Simulation summary

Crystal	Space group	observed	Functional	Result
CaCu5-type LaCo5	P6/mmm	ordered moment = 1.76 μB (for Co, 293 K, time-of-flight neutron powder diffraction)	r²SCAN	largest atomic moment 1.87 μB; size of the spin polarisation at Fermi level 60 %
Li3CrO4	Pmn21	-	r²SCAN	largest atomic moment 0.77 μB; magnetisation 0.14 T; lead of parallel spins over the best other order 1 meV per magnetic atom